Calculated properties

Calculations on TaAl3 (I4/mmm) with r2SCAN meta-GGA yield a density of states within about 0.2 eV of the Fermi energy of 0.362 states/eV per atom.

With DFT-LDA, we obtain for TiV₂NbS₈ (Cmm2) a density of states within about 0.4 eV of the Fermi energy of 0.630 states/eV per atom.

With DFT (PBE), we obtain for BaSrRu2O6 (Imm2) (-2.4% biaxial strain in the (001) plane, other dimensions held) a mean distance to the closest neighbouring atom of 2.098 Å, a shortest Sr–neighbor distance in the first coordination shell of 2.516 Å and a longest Sr–neighbour distance in the first coordination sphere of 3.187 Å.

Calculations on ordered Ta₀.₅Nb₀.₅N (Cm) (-3% isotropic strain within the (010) plane) with r2SCAN meta-GGA yield a density of states within about 0.4 eV of the Fermi energy of 0.455 states/eV per atom, an E_strain of 19.94 meV atom⁻¹ and a direction-averaged in-plane stress σ_ip (positive for tension) of -7.277 GPa.

With DFT-LDA, we obtain for MgCdTe2 (P3m1) (+1.5% uniaxial strain along [11-20]) an average volume per atom of 33 Å³ per atom.

With DFT (PBE), we obtain for TiTa₂Nb₂Ru₅ (P4/mmm) (+1.5% isotropic strain within the (001) plane) an average volume per atom of 16 Å³ per atom.

Calculations on SiGe2C (P-4m2) (+1% uniaxial strain along [100]) with DFT (PBEsol) yield a calculated band gap E_g of 0.0 eV.

Calculations on ordered Ga₀.₇₅Al₀.₂₅As (P3m1) (+1.5% [0001] uniaxial strain, lateral dimensions fixed) with DFT (PBEsol) yield a mean distance to the closest neighbouring atom of 2.469 Å, a shortest Al–neighbor distance in the first coordination shell of 2.465 Å and a longest Al–neighbour distance in the first coordination sphere of 2.496 Å.

With PET-OMat-S (machine-learned potential), we obtain for CdS (P3m1) (+3% biaxial strain in the (0001) plane) an E_strain of 13.25 meV atom⁻¹ and a direction-averaged in-plane stress σ_ip (positive for tension) of 2.637 GPa.

Calculations on ZnSnO₃ (R32) with vdW-DF-cx yield an electron band mass of 0.18 m₀.

Calculations on GeSi2N4 (Cc) (-1% biaxial strain in the (001) plane) with HSE06@PBE yield a calculated band gap E_g of 4.9 eV.

Calculations on rhombohedral LiNbO₃ (R3c) (uniaxial strain ∥ [112̄0]: -0.5%) with DFT (PBE) yield an E_strain of 0.129 meV atom⁻¹ and a uniaxial stress σ (positive in tension) of -0.754 GPa.

Calculations on ErHfNi₄ (P3̄m1) with DFT (PBE) yield an E_form of -0.5 eV per atom.

With PBE+D3(BJ), we obtain for WMoS₃Se (P3m1) (+3% biaxial (0001) strain at constant perpendicular cell length) (remark: doubtful) a static dielectric constant of 13.

With PET-OMAD-S+D3(BJ) (machine-learned potential), we obtain for ordered GaTe₀.₂₅Se₀.₇₅ (P3̄m1) (ordered, space group P3̄m1, 0% unlike pairs) an average volume per atom of 24 Å³ per atom.

Calculations on ZrNbO₄ (R3̄m) (uniaxial strain ∥ [112̄0]: -2.25%) with DFT (PBEsol) yield a unit cell dimension c of 17.49 Å, a mass per unit volume of 6.584 g/cm³, a mean distance to the closest neighbouring atom of 2.146 Å, a shortest Nb–neighbor distance in the first coordination shell of 2.140 Å, a longest Nb–neighbour distance in the first coordination sphere of 2.162 Å and a mean ε_trans of 0.968 %.

Calculations on jacutingaite (Pt₂HgSe₃) with r2SCAN meta-GGA yield a density of states within about 0.4 eV of the Fermi energy of 0.149 states/eV per atom.

With DFT (PBEsol), we obtain for Mg2GeO2S2 (Cm) an average volume per atom of 15 Å³ per atom.

With DFT (PBE), we obtain for Li₂TiO₃ (Immm) (+2.25% shear, axes [001] and [100]) a calculated E_g^dir of 2.443 eV.

With PBE+D3(BJ), we obtain for ZnSn₃O₄ (P4mm) (at p = 6 GPa) an average volume per atom of 15 Å³ per atom.

Calculations on ZrHf3Si8 (C222) with SevenNet-l3i5 (machine-learned potential) yield an average volume per atom of 16 Å³ per atom.

With optB88-vdW, we obtain for PbZnSe₂ (P3m1) an average volume per atom of 31 Å³ per atom.

Calculations on GaAlO₃ (R3m) with DFT (PBE) yield a calculated band gap E_g of 2.8 eV. As measured, GaAlO3 (alloy, R-3c) has a band gap of 6.45 eV (film, XPS energy-loss onset).

With MACE-MPA-0 (machine-learned potential), we obtain for Cs₂SnPbCl₆ (P4/mmm) an elastic constant C44 of 6.91 GPa, a VRH Poisson's ratio of 0.296, an isotropic aggregate V_P of 3.181 km s⁻¹, an aggregate shear-wave velocity V_S of 1.713 km s⁻¹ and a Debye temperature (elastic) of 171.0 K.